{"formula": "Fr2Li3I2Br3", "sg": "C2/m", "xc": "HSE06", "ΔH_f [eV/atom]": -1.68}
{"formula": "Ag5BiF8", "sg": "C2/m", "xc": "WC", "ΔH_f [eV/atom]": -1.34}
{"formula": "B2 TiRu", "xc": "revTPSS", "ΔH_f [eV/atom]": -0.77, "experiment": "formation enthalpy -154 kJ/mol (by calorimetry)"}
{"formula": "MgHgS2", "sg": "R-3m", "xc": "PBEsol", "ΔH_f [eV/atom]": -0.77}
{"formula": "MgPd2Ga", "sg": "P4/mmm", "xc": "vdW-DF-cx", "ΔH_f [eV/atom]": -0.66}
{"formula": "Tl2AsBi", "sg": "I-42d", "xc": "PBEsol", "ΔH_f [eV/atom]": 0.20}
{"formula": "CdHg3S2Te2", "sg": "Amm2", "xc": "r2SCAN", "ΔH_f [eV/atom]": -0.30}
{"formula": "In2Sb2TeSe5", "sg": "Pm", "xc": "HSE06+D3(BJ)", "ΔH_f [eV/atom]": -0.40}
{"formula": "TaRuNi4", "sg": "F-43m", "xc": "HSE06", "remark": "doubtful", "ΔH_f [eV/atom]": -0.17}
{"formula": "Ag3NbS2Te2", "sg": "Cmm2", "xc": "PBEsol", "ΔH_f [eV/atom]": -0.35}
{"formula": "CoPSe", "sg": "P2_13", "xc": "HSE06", "ΔH_f [eV/atom]": -0.47}
{"formula": "Mg2Zn3Te5", "sg": "Imm2", "xc": "r2SCAN+rVV10", "ΔH_f [eV/atom]": -0.71}